Computed values

WCu in Pm-3m was studied in DFT (PBE), where its average volume per atom equals 13.9 Å3/atom.
Within MACE-MPA-0 (machine-learned potential), Be2ZnCdO4 in Pm (-1.5% uniaxial strain along [100]) is found to have an average volume per atom of 10.1 Å3/atom.
CoPbH3 in Cmcm was studied in DFT-LDA, where its average volume per atom equals 10.4 Å3/atom.
fcc cobalt was studied in DFT (PBEsol), where its average volume per atom equals 10.4 Å3/atom. Experimentally, it has a volume of 11.13 Å³/atom (diffraction).
In2GaAsSb2 in Pmn21 (+1.2% uniaxial strain along [100]) was studied in DFT (PBEsol), where its average volume per atom equals 30.5 Å3/atom.
NbWO5 in I4mm was studied in PET-OMat-S (machine-learned potential), where its average volume per atom equals 19.3 Å3/atom.
Within MACE-MPA-0 (machine-learned potential), SrZn2Sb2 in P-4m2 is found to have an average volume per atom of 28.2 Å3/atom. Experiment gives SrZn2Sb2 (P-3m1) a volume of 27.06 Å³/atom (diffraction).
W3VGeSi7 in Cm was studied in PET-OMat-S (machine-learned potential), where its average volume per atom equals 13.7 Å3/atom.
InAlO3 in Cm was studied in revPBE+D3, where its average volume per atom equals 11.3 Å3/atom.
Within DFT (r2SCAN), CdZnGe2O6 in R3 is found to have an average volume per atom of 10.6 Å3/atom.
LaSc2BiO6 in R32 was studied in DFT (r2SCAN), where its average volume per atom equals 13.2 Å3/atom.
Within DFT (PBE), cubic BaSnO3 in Pm-3m is found to have an average volume per atom of 14.6 Å3/atom. Experimentally, it has a volume of 13.87 Å³/atom (diffraction).